Calculated properties

Task: estimate the HSE06 result for GeSe2 (space group I-42d) (-1.5% biaxial strain in the (110) plane).
Answer: theoretical band gap 2.6 eV
In the lab, unstrained GeSe2 (P21/c) shows a band gap of 2.74 eV (at an unstated temperature).

Task: estimate the vdW-DF3-opt1 result for TiSiO4 (space group Cmmm) (at 15 GPa).
Answer: average volume per atom 9 Å3/atom

Q: What does PET-OMat-S (machine-learned potential) give for Ag2SiSe3 (space group P21/c) (ε = -3.6% along [010], all other strain components zero) (remark: without LO-TO splitting)?
A: The maximum zone-center phonon frequency (no LO-TO splitting) is 447 cm⁻¹.

Task: estimate the rVV10 result for WMo3SSe7 (space group P3m1) (remark: without LO-TO splitting).
Answer: maximum zone-center phonon frequency (no LO-TO splitting) 407 cm⁻¹